Computed values

monoclinic RuCo4Si10 [C2/m], at 2 GPa | GFN1-xTB (tight binding) | cell volume per atom 14.1 Å³/atom
rhombohedral YScGa2N4 [R3m] | PET-MAD-S 1.6 (machine-learned potential) | formation energy per atom -1.07 eV atom⁻¹
trigonal CoNiTe2 [P-3m1], -2% uniaxial strain along [0001] | GGA-PBE | frequency of the lowest Γ-point optical mode (negative values denote imaginary frequencies) 84.72 cm⁻¹
ScN [Fm-3m], on the lattice of TiN | r²SCAN+rVV10 | compression modulus 427 GPa [experiment: ScN (Fm-3m): bulk modulus 221 GPa (powder, synchrotron XRD in a diamond anvil cell to 53.9 GPa)]